Computed values

* osmium(VIII) oxide in C2/c: vdW-DF3-opt2 volume 15.6 Å³/atom [experiment: OsO4 (C2): volume = 16.43 Å³/atom (diffraction)]
* InBr3 in C2/m: r2SCAN+D4 lattice constant a 6.767 Å, lattice constant b 11.710 Å, lattice constant c 6.764 Å, cell angle β 108.96 degrees [experiment: a = 6.646, b = 11.641, c = 6.633 Å (diffraction, on the paper's own axes)]
* ZB gallium(III) arsenide: HSE06 elastic constant C33 117 GPa, elastic constant C44 60.2 GPa, elastic constant C66 60.2 GPa [experiment: C44 = 59.4 GPa (zinc blende)]
* mercury(I) chloride in I4/mmm: r2SCAN calculated least direct gap 3.53 eV